Calculated properties

Q: What does PBEsol give for Al4NPAs2 [No. 111]?
A: The formation energy per atom is -0.53 eV atom⁻¹.

Task: estimate the r2SCAN result for L12 Fe3Ge (-1.5% uniaxial deformation along [110]) (remark: doubtful).
Answer: volume per atom 12.3 Å³ per atom
In the lab, unstrained Fe3Ge (P63/mmc) shows a volume of 12.21 Å³/atom (diffraction).

Task: estimate the PBEsol result for LaCl3 [No. 176] (lattice parameters set to LaBr3 values).
Answer: theoretical minimum direct energy gap 4.254 eV
Experiment gives LaCl3 (hexagonal, P63/m) a band gap of 7.0 eV (single crystal, Ce-doped).

Task: estimate the PBE+U result for TiSnSi2O8 [No. 115].
Answer: volume per atom 22.0 Å³ per atom

Q: What does MACE-MPA-0 (machine-learned potential) give for Bi2PCl [No. 156] (remark: doubtful: it includes the strain energy of another functional's geometry)?
A: The formation energy per atom is -0.19 eV atom⁻¹.

Q: What does r2SCAN give for Li2Co3BiO8 [No. 166] (lattice parameters set to Li2Co3TaO8 values)?
A: The theoretical band gap is 1.11 eV.

Task: estimate the PBE result for beta-Co.
Answer: density of states N(E) averaged over approximately EF ± 0.2 eV 1.167 states/eV per atom, average Fermi velocity 3.760 10⁵ m/s, spin polarisation of the electronic states near the Fermi level -73.91 % and maximum local spin moment 1.772 Bohr magnetons
In the lab, Co (cubic close-packed (fcc), nanocrystalline, Fm-3m) shows an ordered moment of 1.8 μB (film, 21.6 nm, for Co, 300 K, SQUID magnetometry).

Task: estimate the PBEsol result for ScGaAl2N4 [No. 111].
Answer: K0 180 GPa

Task: estimate the PBEsol result for MnFeNi6 [P4/mmm].
Answer: total magnetic moment per atom 1.22 μB per atom

Task: estimate the rigid-ion Morse (force field) result for Zr6TiGeO16 [C2].
Answer: volume per atom 11.4 Å³ per atom

Q: What does PBEsol give for NaLaFeTaO6 [No. 216] (at 9 GPa) (remark: doubtful)?
A: The spin polarisation of the electronic states near the Fermi level is -99.99 % and the maximum local spin moment is 0.900 Bohr magnetons.

Q: What does PBE give for ordered Sn1.5Ge1.5N4 [No. 146] (ε_biax = +1.6% in the (0001) plane, all other strains zero) (remark: doubtful: the gap is so narrow that the bands may be crossed or inverted)?
A: The theoretical band gap is 0.14 eV.

Task: estimate the MACE-MPA-0 (machine-learned potential) result for Ta2VC3 [P-3m1] (-0.8% uniaxial strain along [0001]).
Answer: strain energy Es 0.908 meV per atom and uniaxial stress (+ tensile, − compressive) -3.438 GPa

Task: estimate the LDA result for Ti3SnC4 [No. 215].
Answer: average electron effective mass 0.88 mₑ

Q: What does PBEsol give for ordered CuCl0.25I0.75 [No. 8] (remark: without LO-TO splitting)?
A: The maximum zone-center phonon frequency (no LO-TO splitting) is 207 cm⁻¹.

Task: estimate the r2SCAN result for PbRu2HfO6 [No. 123].
Answer: Fermi-level density of states 0.559 states/eV per atom

Task: estimate the PBEsol result for delta′-NbN [P63/mmc].
Answer: density of states N(E) averaged over approximately EF ± 0.2 eV 0.315 states/eV per atom

Task: estimate the PBE result for Mg4S2SeTe [No. 65].
Answer: volume per atom 21.4 Å³ per atom

Q: What does GFN1-xTB (tight binding) give for ordered Ge0.125Si0.875 [No. 38] (at 4.5 GPa)?
A: The volume per atom is 21.2 Å³ per atom.

Task: estimate the PBE+U result for Ba2GdRu4Ge16 [I4/mmm].
Answer: total magnetic moment per atom 0.31 μB per atom

Q: What does PBEsol give for KCdLuH6 [No. 156]?
A: The harmonic average of the effective mass of holes over crystal directions is 0.309 mₑ.

Q: What does HSE06 give for Hf2ZrTiO8 [No. 111] (ε_biax = +1.5% in the (001) plane, all other strains zero)?
A: The theoretical minimum direct energy gap is 5.144 eV.

Q: What does r2SCAN give for SnCSi2O8 [Imm2]?
A: The average electron effective mass is 0.38 mₑ.

Task: estimate the MACE-MPA-0+D3(BJ) (machine-learned potential) result for tetragonal perovskite BaTiO3 (+3% biaxial strain parallel to (110)) (remark: without LO-TO splitting).
Answer: maximum zone-center phonon frequency (no LO-TO splitting) 568 cm⁻¹
Measurements on unstrained BaTiO3 (P4mm) find a highest zone-centre phonon of 515 cm⁻¹ (single crystal, Raman).

Task: estimate the r2SCAN result for ScCr2 [No. 194].
Answer: formation energy per atom 0.38 eV atom⁻¹

Task: estimate the PBE result for Ca2In2O5 [Ima2].
Answer: a 15.23 Å, b 5.933 Å, c 5.824 Å, crystal density 4.920 g/cc and average nearest-neighbor distance 2.145 Å

Task: estimate the HSE06@PBE result for SnO2 [No. 198].
Answer: theoretical minimum direct energy gap 3.880 eV
Experimentally, SnO2 (P42/mnm) has a band gap of 3.6 eV (bulk).

Q: What does PBEsol give for TaVCo6 [No. 187]?
A: The formation energy per atom is -0.22 eV atom⁻¹.

Q: What does r2SCAN give for SmAgGa3 [No. 119]?
A: The density of states N(E) averaged over approximately EF ± 0.2 eV is 0.866 states/eV per atom, the spin polarisation of the electronic states near the Fermi level is 65.95 % and the maximum local spin moment is 5.364 Bohr magnetons.

Task: estimate the rSCAN result for ordered Ta0.5Nb0.5N [No. 174] (remark: doubtful: it includes the strain energy of another functional's geometry).
Answer: formation energy per atom -1.39 eV atom⁻¹

Task: estimate the PBE+D4 result for TlGaP2 [R3m] (on the lattice of TlInP2).
Answer: lowest zone-centre optic mode frequency (negative when imaginary) 64.50 cm⁻¹

Task: estimate the r2SCAN+D3(BJ)-ATM result for In3P2As [No. 44].
Answer: G_VRH 32.57 GPa, VRH Young's modulus 84.03 GPa, Voigt-Reuss-Hill Poisson ratio ν_VRH 0.290, Vickers hardness (empirical model) 4.918 GPa and polycrystalline longitudinal elastic wave velocity vl 4.667 km s⁻¹